When AuBaMg₂Si (I4mm, No. 107) is calculated with GGA-PBEsol (remark: without LO-TO splitting), the top zone-centre optical mode is 284 1/cm.
We ran PET-OMat-S (machine-learned potential) on AuMgPdZr (F4̄3m, No. 216) (remark: without LO-TO splitting) and found that its top zone-centre optical mode is 237 1/cm.
We ran GGA-PBEsol on La₄Sc (R3̄m, No. 166) (under an applied pressure of 2 GPa) (remark: without LO-TO splitting) and found that its top zone-centre optical mode is 156 1/cm.
When Ni₂SnZr₂ (Cmmm, No. 65) is calculated with GGA-PBEsol (remark: without LO-TO splitting), the top zone-centre optical mode is 258 1/cm.
When PtSeO4 (I-4) is calculated with MACE-MPA-0 (machine-learned potential) (remark: without LO-TO splitting), the top zone-centre optical mode is 590 1/cm.
When Se₂Te₂VW (P6̄m2, No. 187) is calculated with r2SCAN+rVV10 (remark: without LO-TO splitting), the top zone-centre optical mode is 323 1/cm.
We ran GGA-PBEsol on ordered BeMgSe₀.₅Te₁.₅ (P4̄m2, No. 115) (in the Be₂Mg₂STe₃ lattice) (remark: without LO-TO splitting) and found that its top zone-centre optical mode is 498 1/cm.
When β1-AlCu₃ (-0.75% uniaxial deformation along [111]) is calculated with r2SCAN meta-GGA (remark: without LO-TO splitting), the top zone-centre optical mode is 311 1/cm.
We ran r2SCAN meta-GGA on WC-type TeZr (remark: without LO-TO splitting) and found that its top zone-centre optical mode is 203 1/cm.
We ran GGA-PBEsol on AsBiCaO₆ (P312, No. 149) (remark: without LO-TO splitting) and found that its top zone-centre optical mode is 644 1/cm.
We ran GGA-PBEsol on InS₂Y (P6₃/mmc, No. 194) (remark: without LO-TO splitting) and found that its top zone-centre optical mode is 300 1/cm.
Experimentally, O2Zr (monoclinic, P21/c) has a highest zone-centre phonon of 753 cm⁻¹ (powder, Raman spectroscopy). When anatase-type O₂Zr is calculated with GGA-PBEsol (remark: without LO-TO splitting), the top zone-centre optical mode is 618 1/cm.
In the lab, unstrained BaO3Zr (cubic perovskite, Pm-3m) shows a highest zone-centre phonon of 520 cm⁻¹ (ceramic, IR spectroscopy). We ran r2SCAN meta-GGA on cubic BaO₃Zr (-1% uniaxial deformation along [001]) (remark: without LO-TO splitting) and found that its top zone-centre optical mode is 522 1/cm.
When BrIPb (R3̄m, No. 166) is calculated with r2SCAN+D3(BJ) (remark: without LO-TO splitting), the top zone-centre optical mode is 134 1/cm.
We ran GGA-PBEsol on ordered HgIn₀.₅Al₀.₅F₂ (P1, No. 1) (remark: without LO-TO splitting) and found that its top zone-centre optical mode is 755 1/cm.
We ran HSE06 hybrid DFT on Cd₂MgS₂Te (I4̄m2, No. 119) (remark: without LO-TO splitting) and found that its top zone-centre optical mode is 323 1/cm.
We ran HSE06 hybrid DFT on Heusler InMgPd₂ (remark: without LO-TO splitting) and found that its top zone-centre optical mode is 242 1/cm.
We ran DFT-LDA on MgSe2 (R-3m) (+3.6% biaxial strain in the (0001) plane) (remark: without LO-TO splitting) and found that its top zone-centre optical mode is 271 1/cm.
When PdSn (P6₃/mmc, No. 194) is calculated with HSE06 hybrid DFT (remark: without LO-TO splitting), the top zone-centre optical mode is 226 1/cm.
We ran r2SCAN meta-GGA on orthorhombic Cu₂GeSe₃ (biaxial ε∥ = -1%, (010) plane) (remark: without LO-TO splitting) and found that its top zone-centre optical mode is 272 1/cm.
When AlNbNiRu (I4̄m2, No. 119) (under an applied pressure of 6 GPa) is calculated with GGA-PBEsol (remark: without LO-TO splitting), the top zone-centre optical mode is 356 1/cm.
When BaCu₂P₄ (I4/mmm, No. 139) is calculated with HSE06 hybrid DFT (remark: without LO-TO splitting), the top zone-centre optical mode is 487 1/cm.
We ran rVV10 on H₄In₃Se₄Tl (P1, No. 1) (remark: without LO-TO splitting) and found that its top zone-centre optical mode is 4251 1/cm.
When AuV₅ (Cmmm, No. 65) is calculated with r2SCAN meta-GGA (remark: without LO-TO splitting), the top zone-centre optical mode is 293 1/cm.